Simulation summary

1. LiIr2Sn (space group Fm-3m): DFT-LDA formation energy from the elements -0.22 eV atom⁻¹
2. rhombohedral CdVSb2 (space group R3m): GGA-PBEsol total magnetic moment per atom 0.41 μB/atom
3. trigonal AgAl (space group P3m1), same cell size and shape as CoAl: GGA-PBE theoretical electronic band gap 0.00 eV
4. tetragonal Pb2ZrHfO6 (space group P4mm): GGA-PBEsol lowest zone-centre optic mode frequency (negative when imaginary) -56.21 cm⁻¹
5. rhombohedral Tl6TeO6 (space group R-3), under uniaxial strain of +2.25% in the [1-100] direction: GGA-PBE direction-averaged hole mass m_h (harmonic mean) 0.969 mₑ, strain energy 0.290 meV atom⁻¹, uniaxial tensile stress (negative in compression) 0.205 GPa
6. tetragonal PtAl2 (space group I4/mmm), (001) plane strained biaxially by -3%: PET-OMat-S (machine-learned potential) lowest zone-centre optic mode frequency (negative when imaginary) 174.2 cm⁻¹
7. GeBi2Se2Te2, 2D sheet: GGA-PBE (remark: doubtful) CBM depth below vacuum 5.64 eV
8. trigonal GeGa4Te7 (space group P-3m1): SCAN (remark: doubtful: it includes the strain energy of another functional's geometry) formation energy from the elements -0.13 eV atom⁻¹
9. cubic InN: rSCAN V/N 15.5 Å3/atom [experiment: InN (P63mc): volume 15.39 Å³/atom (diffraction)]
10. monoclinic AgCdMnF6 (space group C2/c): r²SCAN total magnetic moment per atom 0.45 μB/atom
11. trigonal LiCaCrF6 (space group P-31c), +6.75% shear, axes [1-100] and [0001]: PBE+U total magnetic moment per atom 0.33 μB/atom
12. hexagonal W2AlC (space group P6_3/mmc): MACE-MPA-0 (machine-learned potential) formation energy from the elements -0.03 eV atom⁻¹
13. Al2AsSb (space group P3m1): GGA-PBE theoretical electronic band gap 0.24 eV
14. hexagonal Sn2SSe3 (space group P-6m2): PBE+D3(BJ) V/N 23.5 Å3/atom
15. monoclinic AgAlSSe (space group Cc): PET-MAD-S 1.6+D3(BJ) (machine-learned potential) formation energy from the elements -0.84 eV atom⁻¹
16. rhombohedral LaFe2SbO6 (space group R32): GGA-PBE (remark: not the ground state; doubtful) total magnetic moment per atom 0.65 μB/atom